Simulation summary

Formula	Symmetry	Case	Theory	Result	observed
Ti10PdSb5	C2	-	r2SCAN	cell parameter a 11.74 Å; unit cell dimension b 10.49 Å; unit-cell parameter c 5.267 Å	-
MgHgZn2Se4	I-42m	substitutional I impurity at the Se site, 1 in 16	r2SCAN	cell parameter a 5.857 Å; unit-cell parameter c 12.04 Å; ⟨d⟩ from the doped site to its 4 NNs 3.011 Å; ΔV_atom/V_atom 2.543 %	-
SnSi7	Pmm2	-	r2SCAN	cell parameter a 3.925 Å; unit cell dimension b 12.97 Å; unit-cell parameter c 6.819 Å	-
Ga4AlPSb4	R3m	Zn substituting for Ga (site 3 of 4), 1 in 12	r2SCAN	cell parameter a 4.238 Å; unit-cell parameter c 52.24 Å; ⟨d⟩ from the doped site to its 4 NNs 2.595 Å; ΔV_atom/V_atom -0.448 %	-
TiRhZn	P-3m1	-	r2SCAN	cell parameter a 4.360 Å; unit-cell parameter c 5.254 Å	-
NbV4Pt5	P4/mmm	Au substituting for Pt (site 3 of 3), 10% Au	r2SCAN	cell parameter a 2.709 Å; unit-cell parameter c 19.80 Å; ⟨d⟩ from the doped site to its 12 NNs 2.754 Å; ΔV_atom/V_atom 0.724 %	-
PtSi2	Pnnm	Ir substituting for Pt, 1 in 8	r2SCAN	cell parameter a 5.635 Å; unit cell dimension b 6.038 Å; unit-cell parameter c 2.803 Å; ⟨d⟩ from the doped site to its 8 NNs 2.525 Å; ΔV_atom/V_atom -0.491 %	-
Ti3B4	Immm	-	r2SCAN	cell parameter a 3.034 Å; unit cell dimension b 3.262 Å; unit-cell parameter c 13.73 Å; crystallographic density D_x 4.564 g/cm³; mean NN distance 2.020 Å; shortest nearest-neighbor distance 1.767 Å	a = 3.259, b = 13.73, c = 3.032 Å (powder X-ray diffraction, on the paper's own axes), density 4.56 g/cm³ (orthorhombic, theoretical (X-ray) density)
LiSc2NbN4	Fmm2	substitutional P impurity at the N site (next to 1 Li, 1 Nb and 4 Sc), 1 in 16	r2SCAN	cell parameter a 6.363 Å; unit cell dimension b 9.040 Å; unit-cell parameter c 6.382 Å; ⟨d⟩ from the doped site to its 6 NNs 2.407 Å; ΔV_atom/V_atom 4.986 %	-
TiMo3Se7Te	P1	-	r2SCAN+D3(BJ)	cell parameter a 3.363 Å; unit cell dimension b 5.860 Å; unit-cell parameter c 13.45 Å	-
La4GeBiTe2	P2/m	substitutional Hf impurity at the La site (next to 1 Bi, 2 Ge and 3 Te), 1 in 16	PBEsol	cell parameter a 7.765 Å; unit cell dimension b 4.475 Å; unit-cell parameter c 7.812 Å; ⟨d⟩ from the doped site to its 6 NNs 3.008 Å; ΔV_atom/V_atom -2.037 %	-
SrGaSi	I41md	substitutional Ba impurity at the Sr site, 1 in 10	r2SCAN	cell parameter a 4.416 Å; unit-cell parameter c 14.71 Å; ⟨d⟩ from the doped site to its 12 NNs 3.395 Å; ΔV_atom/V_atom 1.338 %	-
BeH2O2	P212121	-	r2SCAN	cell parameter a 4.507 Å; unit cell dimension b 4.634 Å; unit-cell parameter c 6.958 Å	a = 4.526, b = 4.631, c = 7.019 Å (5 K, diffraction, on the paper's own axes)
Sc3Ni7B2	C2/m	-	r2SCAN	cell parameter a 8.479 Å; unit cell dimension b 4.895 Å; unit-cell parameter c 7.448 Å	-
Ta3Nb4C7	R-3m	-	r2SCAN	cell parameter a 3.163 Å; unit-cell parameter c 54.25 Å	-
YPt3As	I4mm	-	r2SCAN	cell parameter a 4.024 Å; unit-cell parameter c 11.28 Å	-